DFT results

| formula | space group | system | functional | volume [Å³ per atom] | experiment |
|---|---|---|---|---|---|
| FrTl2NbS4 | I-42m | uniaxial strain ∥ [110]: -1.6% | r2SCAN | 32.6 | - |
| Y2Ta2GeSi | P4mm | - | LDA | 19.9 | - |
| scheelite-type calcium molybdate | - | - | r2SCAN+D3(BJ)-ATM | 12.8 | volume = 12.99 Å³/atom (298 K, diffraction) |
| Al2TaC3 | P-3m1 | under biaxial strain of -2% in the (10-10) plane | r2SCAN | 10.0 | - |
| AlBN2 | Pmn21 | - | PET-OMat-S (machine-learned potential) | 8.1 | - |
| LiCu3TiTe4 | P-43m | +1.5% biaxial strain in the (111) plane | r2SCAN | 25.5 | - |
| Hf2V3Pt | R-3m | - | MACE-MPA-0 (machine-learned potential) | 16.4 | - |
| SrMg2Cu2 | I4/mmm | - | optB88-vdW | 22.0 | - |